DFT results

crystal; space group; case; functional; remark; highest optical phonon frequency at Γ [cm^-1]; lab value
KTlCu4Nb2S8; No. 6; +2% (100) biaxial strain, out-of-plane dimension fixed; r2SCAN; without LO-TO splitting; 443; -
BaCdPb; No. 194; -; r2SCAN; without LO-TO splitting; 129; -
RhNi2Mg3; No. 123; -; HSE06; without LO-TO splitting; 327; -
Au3In; Pm-3m; -; rev-vdW-DF2; without LO-TO splitting; 134; -
Hf3WC4; No. 221; -; r2SCAN; without LO-TO splitting; 589; -
SrPbSO6; No. 149; -; PBEsol; without LO-TO splitting; 700; -
InTeS; No. 63; pressurized to 1.5 GPa; PET-OMAD-S (machine-learned potential); without LO-TO splitting; 252; -
InAlTe3; P21/m; +3.6% shear strain between [010] and [001]; MACE-MPA-0+D3(BJ) (machine-learned potential); without LO-TO splitting; 353; -
MoPt2Cu; No. 47; -; HSE06; without LO-TO splitting; 223; -
Pt2RhCu3; P4/mmm; -; MACE-MPA-0 (machine-learned potential); without LO-TO splitting; 206; -
NaCuAl2Se4; No. 82; -; r2SCAN; without LO-TO splitting; 365; -
zinc-blende InN; -; pressurized to 2.5 GPa; GFN1-xTB (tight binding); without LO-TO splitting; 440; InN (F-43m): highest zone-centre phonon 457 cm⁻¹ (film, Raman scattering)